DFT results

r2SCAN+rVV10 gives Mn(SCN)2 (C2/m) a bulk modulus B_0 of 23 GPa.
DFT-PBEsol gives cobalt(II) sulfide (#216) a bulk modulus B_0 of 145 GPa.
r2SCAN+rVV10 gives AcClS (#216) a bulk modulus B_0 of 61 GPa.
DFT-r2SCAN predicts that C15 CaAl2 (Fd-3m) has a bulk modulus B_0 of 61 GPa. Measurements on it find a bulk modulus of 47 GPa.
DFT-r2SCAN gives O6SnTa2 (#2) a bulk modulus B_0 of 65 GPa.
DFT-r2SCAN gives H2O4Sr2 (#12) a bulk modulus B_0 of 37 GPa.
DFT-r2SCAN gives AgCu2NbTe4 (#111) a bulk modulus B_0 of 29 GPa.
DFT-r2SCAN predicts that yttrium borate (#167) has a bulk modulus B_0 of 147 GPa. As measured, YBO3 (monoclinic pseudo-vaterite, C2/c) has a bulk modulus of 164 GPa (high-pressure powder XRD).
DFT-r2SCAN predicts that Al2Li2O16TeW3 (#3) has a bulk modulus B_0 of 152 GPa.
DFT-r2SCAN gives MoV (#221) a bulk modulus B_0 of 239 GPa.
DFT-r2SCAN predicts that Ru3B (P-3m1) has a bulk modulus B_0 of 323 GPa.
DFT-r2SCAN predicts that alpha-ditungsten carbide (#164) has a bulk modulus B_0 of 331 GPa.
DFT-r2SCAN gives EuGe12Pt4 (#204) a bulk modulus B_0 of 113 GPa.
DFT-r2SCAN gives BaLa2Cu2N3 (I4/mmm) a bulk modulus B_0 of 93 GPa.
DFT-r2SCAN predicts that Ge6Ho5Li4Ni4 (#127) has a bulk modulus B_0 of 87 GPa.
DFT-r2SCAN predicts that Pd16Si7Ta6 (#225) has a bulk modulus B_0 of 218 GPa.
DFT-r2SCAN gives Co2GeHf (#62) a bulk modulus B_0 of 159 GPa.
DFT-PBEsol predicts that Pt6Rh29Ta5 (#187) has a bulk modulus B_0 of 291 GPa.
r2SCAN+rVV10 predicts that Mg3In4 (Cmmm) has a bulk modulus B_0 of 48 GPa.
DFT-r2SCAN gives As2H6Si3 (#199) a bulk modulus B_0 of 5 GPa.
DFT-r2SCAN gives In2O6Zn3 (#11) a bulk modulus B_0 of 144 GPa.
r2SCAN+rVV10 predicts that Ba3Sr2Sn4O13 (Cmcm) has a bulk modulus B_0 of 151 GPa.
r2SCAN+rVV10 gives Ba5Bi3 (#193) a bulk modulus B_0 of 27 GPa.
DFT-r2SCAN gives moganite (SiO2) (C2/c) a bulk modulus B_0 of 26 GPa. Experimentally, SiO2 (phase not stated) has a bulk modulus of 38 GPa (silica).
r2SCAN+U gives Al3Mo2O12Y3 (#230) a bulk modulus B_0 of 175 GPa.
DFT-r2SCAN predicts that Bi12GeO20 (#197) has a bulk modulus B_0 of 62 GPa. As measured, it has a bulk modulus of 63.3 GPa.
DFT (LDA) gives Co3GeNi3P2 (#189) a bulk modulus B_0 of 241 GPa.
DFT-r2SCAN gives N6Sm5Zr (#194) a bulk modulus B_0 of 171 GPa.
r2SCAN+rVV10 predicts that TiV2MoO10 (Pc) has a bulk modulus B_0 of 44 GPa.
DFT-r2SCAN gives Hf4N6Y (#63) a bulk modulus B_0 of 228 GPa.
DFT-r2SCAN predicts that Ga11Hf19Os25 (#79) has a bulk modulus B_0 of 232 GPa.
r2SCAN+rVV10 predicts that Sr3Ge2Si2Te (I-42m) has a bulk modulus B_0 of 37 GPa.